{"compound": "CdI2-type cobalt bromide", "experiment": "CoBr2 (P-3m1): band gap = 3.0 eV (film, 1 layer, scanning tunnelling spectroscopy)", "method": "HSEsol", "calculated minimum direct band gap [eV]": 3.35}
{"compound": "willemite-type zinc germanate", "system": "at the r2SCAN geometry", "experiment": "band gap = 4.68 eV", "method": "PBE0", "calculated minimum direct band gap [eV]": 4.79}
{"compound": "zinc-blende manganese(II) sulfide", "method": "r2SCAN0", "calculated bandgap energy [eV]": 4.64}
{"compound": "orthorhombic Fe7C3", "space_group": "Pnma", "experiment": "volume = 9.31 Å³/atom (diffraction)", "method": "DFT-PBE", "atomic volume [Å^3/atom]": 9.1}
{"compound": "beta-potassium chromate(VI)", "experiment": "static permittivity = 7.3 (298 K, at 60 MHz)", "method": "r2SCAN0", "static ε_r": 7.0}
{"compound": "zinc-blende GaP", "space_group": "F-43m", "experiment": "formation enthalpy = -103 kJ/mol (from red phosphorus, at 298 K, by solution calorimetry in liquid tin)", "method": "rVV10", "E_f [eV atom⁻¹]": -0.42}
{"compound": "gadolinium hexaboride", "space_group": "Pm-3m", "method": "BEEF-vdW", "E_f [eV atom⁻¹]": -0.46}
{"compound": "hexagonal La2O2S", "space_group": "P-3m1", "experiment": "volume = 19.70 Å³/atom (diffraction)", "method": "BLYP", "atomic volume [Å^3/atom]": 20.8}
{"compound": "B2 ZrRu", "space_group": "Pm-3m", "method": "PBE+D3", "magnetic moment [μ_B/atom]": 0.00}
{"compound": "alpha-Cs3Sb2Cl9", "space_group": "P321", "experiment": "a = 7.633, c = 9.345 Å (diffraction)", "method": "revPBE", "a-axis lattice constant [Å]": 8.187, "length of lattice vector c [Å]": 9.784}
{"compound": "NaCl-type lithium hydride", "system": "at the r2SCAN geometry", "experiment": "electronic permittivity = 3.6 (low temperature)", "method": "r2SCAN with independent particles and G0W0's gap", "ion-clamped dielectric constant": 3.20}
{"compound": "thulium orthophosphate", "space_group": "I41/amd", "experiment": "highest zone-centre phonon = 1061 cm⁻¹ (295 K, micro-Raman)", "method": "r2SCAN+D4", "remark": "without LO-TO splitting", "highest optical phonon frequency at Γ [1/cm]": 1075}
{"compound": "Ba2HgS5", "space_group": "Pnma", "experiment": "volume = 27.67 Å³/atom (293 K, diffraction)", "method": "rev-vdW-DF2", "atomic volume [Å^3/atom]": 27.3}
{"compound": "srebrodolskite (dicalcium ferrite)", "method": "RPBE", "remark": "in its own antiferromagnetic order", "magnetic moment [μ_B/atom]": 0.00}
{"compound": "Na2CdSnS4", "space_group": "C2", "method": "BEEF-vdW", "calculated bandgap energy [eV]": 1.99}
{"compound": "fluorapatite (calcium fluoride phosphate)", "method": "vdW-DF3-opt2", "calculated minimum direct band gap [eV]": 5.67}
{"compound": "monoclinic Cu2GeS3", "space_group": "Cc", "method": "MS2", "polycrystalline shear modulus G [GPa]": 34.5, "polycrystalline Young's modulus E [GPa]": 90.5, "Poisson's ratio of a randomly oriented polycrystal": 0.313, "c11 [GPa]": 139, "c12 [GPa]": 56.8, "c13 [GPa]": 48.5}
{"compound": "perovskite YTiO3", "method": "HSEsol", "highest vibrational frequency at Γ including longitudinal-transverse optical splitting [1/cm]": 700}
{"compound": "cubic cobalt diselenide", "method": "vdW-DF2", "spin moment per Co atom [Bohr magnetons]": 1.02}
{"compound": "potassium magnesium carbonate", "space_group": "R-3m", "method": "HSEsol", "E_f [eV atom⁻¹]": -2.03}
{"compound": "BaV6O11", "space_group": "P63/mmc", "method": "r2SCAN+D4", "a-axis lattice constant [Å]": 5.790, "length of lattice vector c [Å]": 13.188}
{"compound": "rock-salt potassium iodide", "experiment": "static permittivity = 5.1 (table mostly at 300 K)", "method": "r2SCANh", "static ε_r": 5.0}
{"compound": "CdI2-type vanadium dichloride", "experiment": "cohesive energy = 3.98 eV per atom (heats of formation)", "method": "DFT-r2SCAN", "cohesive energy per atom [eV atom⁻¹]": 4.14}
{"compound": "6H-Ba3ZnSb2O9", "experiment": "static permittivity = 13 (ceramic, at 7.7 GHz)", "method": "PBE0", "static ε_r": 22.2}
{"compound": "PtTe", "space_group": "R-3m", "method": "PBE+D3", "E_f [eV atom⁻¹]": -0.31}
{"compound": "GdRh2", "space_group": "Fd-3m", "method": "HSE06+D3", "atomic volume [Å^3/atom]": 16.8}
{"compound": "Zr2Ag", "space_group": "I4/mmm", "experiment": "volume = 21.08 Å³/atom (diffraction)", "method": "r2SCAN+D4", "atomic volume [Å^3/atom]": 21.2}
{"compound": "ErVO4", "space_group": "I41/amd", "experiment": "C33 = 313 GPa (Brillouin scattering), C44 = 50.1 GPa (Brillouin scattering), C66 = 17.7 GPa (Brillouin scattering)", "method": "BEEF-vdW", "c33 [GPa]": 296, "c44 [GPa]": 45.5, "c66 [GPa]": 22.0}
{"compound": "EuIr2Si2", "space_group": "I4/mmm", "experiment": "Debye temperature = 270 K (single crystal, calorimetric, low-temperature specific heat)", "method": "r2SCAN+rVV10", "longitudinal sound speed [km/s]": 5.06, "transverse sound velocity v_t [km/s]": 3.07, "Debye temp. [K]": 391}
{"compound": "pyrite-type NiS2", "space_group": "Pa-3", "experiment": "formation enthalpy = -34 kcal/mol (298 K)", "method": "rVV10", "E_f [eV atom⁻¹]": -0.30}
{"compound": "caesium chromate", "space_group": "Pnma", "experiment": "formation enthalpy = -1430 kJ/mol, or -2.12 eV/atom (298 K, thermochemical tables)", "method": "PBE+D3", "E_f [eV atom⁻¹]": -2.09}
{"compound": "LaV2Al20", "space_group": "Fd-3m", "experiment": "Debye temperature = 510 K (calorimetric, approximate value, specific heat)", "method": "HSE06+D3", "Debye temp. [K]": 607}